Computed values

Task: estimate the HSE06@PBE result for a sheet of Sb2Se3 (space group Pnma) (2 layers).
Answer: ionisation energy 5.2 eV
In experiments on Sb2Se3 (orthorhombic, Pbnm setting, Pnma), the ionisation energy is 5.13 eV ((100) face, XPS valence band edge and secondary electron cut-off).

Q: What does PBEsol give for zincblende gallium phosphide(110) surface (film 7.8 angstroms in thickness)?
A: The ionisation energy is 5.3 eV.
In experiments on the (110) surface of GaP (F-43m), the ionisation energy is 5.95 eV ((110) face).

Q: What does r2SCAN give for the (11-20) surface of Ga2Al3As5 (space group Cm) (6.0 Å film)?
A: The ionisation energy is 5.5 eV.

Task: estimate the HSE06@PBE result for theta-alumina(100) surface (film 5.7 angstroms in thickness).
Answer: ionisation energy 8.4 eV

Q: What does LDA give for a two-dimensional (2D) nanosheet of Ge5SiP6 (space group Cm, #8) (1-layer)?
A: The ionisation energy is 5.8 eV.

Task: estimate the PBEsol result for the (0001) surface of alpha-Ga2O3 (space group R-3c) (13.4 Å film).
Answer: ionisation energy 6.9 eV

Task: estimate the LDA result for the (110) surface of Pb2TeSe (space group Pmc21) (12.9 Å film).
Answer: ionisation energy 4.8 eV

Task: estimate the PBEsol result for a (11-20) film of InBP2 (about 7 Å thick (on the ordered crystal's own axes)).
Answer: ionisation energy 5.0 eV

Task: estimate the HSE06@PBE result for silver diphosphide(001) surface (space group P21/c, #14) (film 14.2 angstroms in thickness) (remark: doubtful: the step to a band edge, which was taken from another method's bands, may not hold here).
Answer: ionisation energy 5.5 eV

Q: What does RPBE give for w-indium nitride(10-10) surface (film 12.4 angstroms in thickness)?
A: The ionisation energy is 4.9 eV.

Task: estimate the PBE+D3(BJ) result for a two-dimensional (2D) nanosheet of Bi2SSeTe (space group R3m, #160) (2-layer) (remark: doubtful).
Answer: ionisation energy 5.8 eV

Task: estimate the vdW-DF-cx result for ordered Ge0.5Si0.5O2(010) surface (space group Cmmm, #65) (film 12.4 angstroms in thickness).
Answer: ionisation energy 7.8 eV